DFT results

[r²SCAN+rVV10] NbW2MoSe8 in Pmm2: lattice constant a = 3.348 Å, lattice constant b = 13.02 Å, lattice constant c = 5.799 Å
[PBE] calcite-type AlBO₃, mercury incorporated on the aluminum sublattice (Hg_{Al}), substituted fraction x = 1/8: lattice constant a = 4.571 Å, lattice constant c = 14.29 Å, mean distance from the doped site to its 6 nearest neighbours = 2.239 Å, change in volume per atom = 5.795 %
[PBE] GaAl₂PAs₂ in P3m1, trigonal, at a (0001) biaxial strain of +1.5%, indices referred to the ordered structure's axes: lattice constant a = 4.063 Å, lattice constant c = 9.734 Å
[PBEsol] SnSi₅C₆ in P3m1, trigonal, bismuth incorporated on the silicon sublattice (Bi_{Si}) (site 2 of 5), substituted fraction x = 1/20: lattice constant a = 3.191 Å, lattice constant c = 15.68 Å, mean distance from the doped site to its 4 nearest neighbours = 2.183 Å, change in volume per atom = 2.698 %
[PBE] GeSi₅ in P2/m, monoclinic, arsenic incorporated on the germanium sublattice (As_{Ge}), substituted fraction x = 1/4: lattice constant a = 6.762 Å, lattice constant b = 3.906 Å, lattice constant c = 9.516 Å, mean distance from the doped site to its 4 nearest neighbours = 2.458 Å, change in volume per atom = -0.320 %
[r2SCAN] Si2CGe in Pmc21, P substituting for Ge, 25% P: lattice constant a = 3.451 Å, lattice constant b = 6.094 Å, lattice constant c = 5.630 Å, mean distance from the doped site to its 4 nearest neighbours = 2.319 Å, change in volume per atom = -1.342 %
[PBEsol] iron scandium oxide FeScO₃ in R32, rhombohedral: lattice constant a = 5.125 Å, lattice constant c = 14.05 Å
[PBEsol] ScAg intermetallic, (110) film, thickness: approx. 10 Å: lattice constant a = 3.381 Å, lattice constant b = 4.782 Å, mean distance to the nearest neighbour = 2.829 Å, height between the outermost atoms = 7.265 Å
[PBE+D3(BJ)] Bi2Sb2Se3Te3 in Cm: lattice constant a = 19.64 Å, lattice constant b = 4.206 Å, lattice constant c = 7.282 Å, density = 7.127 g/cm³, mean distance to the nearest neighbour = 2.922 Å, β of the conventional cell = 97.14 °
[PBE] Ti2Ni2AlP in R3m: lattice constant a = 3.961 Å, lattice constant c = 19.51 Å
[PBEsol] PdPtGe in Cm, Pb substituting for Ge (next to 4 Pd and 5 Pt), 1 in 9: lattice constant a = 6.791 Å, lattice constant b = 11.72 Å, lattice constant c = 3.478 Å, mean distance from the doped site to its 9 nearest neighbours = 2.699 Å, change in volume per atom = 2.772 %
[PBE] Al₂PAs in P-4m2, tetragonal, germanium incorporated on the phosphorus sublattice (Ge_{P}), substituted fraction x = 1/8: lattice constant a = 3.988 Å, lattice constant c = 5.630 Å, mean distance from the doped site to its 4 nearest neighbours = 2.469 Å, change in volume per atom = 1.073 %
[PBEsol] Bi₂O₂S in P-3m1, trigonal: lattice constant a = 3.941 Å, lattice constant c = 6.761 Å
[PBE] Ag5Hg in P3m1, Au substituting for Ag (site 6 of 10), 2.5% Au: lattice constant a = 3.015 Å, lattice constant c = 28.62 Å, mean distance from the doped site to its 12 nearest neighbours = 2.959 Å, change in volume per atom = -0.051 %
[PBEsol] HfOTe in P3m1, trigonal: lattice constant a = 3.538 Å, lattice constant c = 5.369 Å, density = 9.187 g/cm³, mean distance to the nearest neighbour = 2.368 Å, shortest distance between two atoms = 2.116 Å
[PBEsol] NaCaHSiO₄ in P2₁, monoclinic, magnesium incorporated on the sodium sublattice (Mg_{Na}), substituted fraction x = 1/4: lattice constant a = 5.445 Å, lattice constant b = 6.993 Å, lattice constant c = 5.461 Å, mean distance from the doped site to its 6 nearest neighbours = 2.301 Å, change in volume per atom = 0.534 %
[PBE] beta-Nb₂N: lattice constant a = 5.312 Å, lattice constant c = 4.998 Å [measured: a = 5.267, c = 4.988 Å (β)]
[PBEsol] YInGa2O6 in R3: lattice constant a = 5.348 Å, lattice constant c = 14.02 Å, density = 6.303 g/cm³, mean distance to the nearest neighbour = 2.037 Å, mean distance from Ga to its 6 nearest neighbours = 2.036 Å
[PBE] barium scandium tantalum oxide Ba₂ScTaO₆ in Amm2, orthorhombic, phosphorus incorporated on the oxygen sublattice (P_{O}) (next to 2 Ta), substituted fraction x = 1/18: lattice constant a = 8.403 Å, lattice constant b = 6.019 Å, lattice constant c = 6.003 Å, mean distance from the doped site to its 2 nearest neighbours = 2.460 Å, change in volume per atom = 4.472 %
[PBE] Pt in Fm-3m: lattice constant a = 3.964 Å [measured: a = 3.92 Å (cubic)]
[PBE] TiWC in P3m1: lattice constant a = 3.008 Å, lattice constant c = 4.833 Å
[PBE] tetragonal TlInTe₂ in I4/mcm, tetragonal, lead incorporated on the thallium sublattice (Pb_{Tl}), substituted fraction x = 1/8: lattice constant a = 8.624 Å, lattice constant c = 7.308 Å, mean distance from the doped site to its 10 nearest neighbours = 3.607 Å, change in volume per atom = -1.763 %
[PBEsol] magnesium cadmium zinc oxide Mg₆CdZnO₈ in P4/mmm, tetragonal: lattice constant a = 4.325 Å, lattice constant c = 8.581 Å
[PBEsol] CoCuAl in F-43m: lattice constant a = 5.465 Å, density = 6.082 g/cm³, mean distance to the nearest neighbour = 2.366 Å, shortest distance between two atoms = 2.366 Å
[r²SCAN+D3(BJ)] 1T-HfS2 in P-3m1: lattice constant a = 3.620 Å, lattice constant c = 5.864 Å, density = 6.054 g/cm³, mean distance to the nearest neighbour = 2.534 Å, mean spacing of the layers = 5.864 Å [measured: a = 3.63, c = 5.86 Å (1T layered), density 6.03 g/cm³ (hexagonal, theoretical density)]
[PBEsol] tungsten vanadium oxide WVO₄ in Cmmm, orthorhombic (remark: not the ground state): lattice constant a = 6.598 Å, lattice constant b = 6.771 Å, lattice constant c = 2.786 Å
[PBEsol] SnSi2 in F222, As substituting for Si (next to 4 Si), under +1.6% of biaxial strain in the (110) plane, 1 in 20: lattice constant a = 5.737 Å, lattice constant b = 5.892 Å, lattice constant c = 17.71 Å, mean distance from the doped site to its 4 nearest neighbours = 2.511 Å, change in volume per atom = 0.420 %
[PBEsol] zincblende GaAs: lattice constant a = 5.659 Å, density = 5.301 g/cm³, mean distance to the nearest neighbour = 2.451 Å, mean distance from As to its 4 nearest neighbours = 2.451 Å [measured: a = 5.653 Å (sphalerite, 298 K), density 5.3 g/cm³ (zincblende, 300 K)]
[PBEsol] indium gallium oxide InGaO₃ in R3c, rhombohedral, molybdenum incorporated on the indium sublattice (Mo_{In}), 12.5% Mo-doped: lattice constant a = 5.257 Å, lattice constant c = 13.79 Å, mean distance from the doped site to its 6 nearest neighbours = 2.098 Å, change in volume per atom = 0.024 %
[PBE] SnSiGeC in R3m, rhombohedral: lattice constant a = 3.769 Å, lattice constant c = 18.55 Å, density = 5.052 g/cm³, mean distance to the nearest neighbour = 2.111 Å, mean distance from Ge to its 4 nearest neighbours = 2.432 Å, mean distance from C to its 4 nearest neighbours = 2.194 Å
[PBE] TiGaAl intermetallic in I-4m2, tetragonal, tin incorporated on the aluminum sublattice (Sn_{Al}) (next to 8 Al and 4 Ti), substituted fraction x = 1/8: lattice constant a = 3.979 Å, lattice constant c = 24.56 Å, mean distance from the doped site to its 12 nearest neighbours = 2.864 Å, change in volume per atom = 2.220 %
[PBEsol] indium gallium antimonide InGaSb₂ in P1, triclinic, cadmium incorporated on the indium sublattice (Cd_{In}) (site 1 of 3), substituted fraction x = 1/6: lattice constant a = 4.426 Å, lattice constant b = 7.753 Å, lattice constant c = 11.80 Å, mean distance from the doped site to its 4 nearest neighbours = 2.754 Å, change in volume per atom = -0.878 %